Computed values

crystal; space group; case; measured; theory; result
Co6Rh; C2/m, no. 12; -; -; MACE-MPA-0 (machine-learned potential); K0 205 GPa
Ag3InSe2; R32, no. 155; -; -; LDA; volume 20.4 Å3/atom
ordered In0.5Al0.5S; I-42d, no. 122; -; -; TASK; electron effective mass 0.44 m0
Li2MgI4; Cmmm, no. 65; -; -; AM05; heat of formation -1.34 eV atom⁻¹
PbSe; Pm-3m; -; PbSe (Fm-3m): volume 28.71 Å³/atom (diffraction); HSE06; volume 26.4 Å3/atom
Ta2Ir5RuGe4; I4/mmm; +1.6% biaxial strain in the (001) plane; -; PBEsol; "density of electronic states g(E) within roughly 0.4 eV on either side of the Fermi level 0.556 states/eV per atom; mean in-plane normal stress in the tension-positive convention 6.359 GPa"
W2CoPd4Cu; P4/mmm, no. 123; -; -; EAM (force field); "second-order elastic constant C11 171.0 GPa; second-order elastic constant C12 206.2 GPa; second-order elastic constant C13 177.3 GPa; second-order elastic constant C33 259.3 GPa; second-order elastic constant C44 71.09 GPa"
Pd5PbGe; P4/mmm, no. 123; -; -; HSE06; "second-order elastic constant C33 213.9 GPa; second-order elastic constant C44 62.56 GPa; Poisson's ratio (Voigt–Reuss–Hill average) 0.337; polycrystalline longitudinal elastic wave velocity vl 4.363 km/s; shear sound speed (polycrystalline) 2.162 km/s; Debye temperature (elastic) 283.7 K"